First-principles data

| Crystal | Space group | Case | Theory | Result | measured |
|---|---|---|---|---|---|
| Na2La2SbCl5 | I4/mmm, no. 139 | at 0.5 GPa | r²SCAN+D3(BJ) | calculated direct gap E_g,dir 0.207 eV | - |
| C6H2F4O2 | P21/c, no. 14 | - | HSE06+D3(BJ) | calculated direct gap E_g,dir 4.348 eV | - |
| MoSTe | P63mc, no. 186 | - | r²SCAN+rVV10 | calculated direct gap E_g,dir 1.460 eV | - |
| monoclinic ZrO2 | - | +4.5% shear strain between [010] and [100] | HSE06 | calculated direct gap E_g,dir 5.343 eV; strain energy E_s 9.739 meV/atom; shear stress τ 5.874 GPa | unstrained ZrO2 (monoclinic, P21/c): smallest direct gap 5.3 eV (electron energy loss spectroscopy) |